## ZrSe2 (R-3m)
HSE06+D3(BJ) results
theoretical lowest direct band-gap energy E_dir: 1.651 eV
observed: ZrSe2 (P-3m1): smallest direct gap 1.61 eV

## F2ILa (R-3m)
rVV10 results
lowest zone-centre optic mode frequency (negative when imaginary): 39.91 1/cm

## AlAs2Ga2InN2 (Pm)
DFT (PBEsol) results
lowest zone-centre optic mode frequency (negative when imaginary): 47.12 1/cm

## Ca5As8 (C2/m)
r2SCAN meta-GGA results
theoretical E_gap: 0.85 eV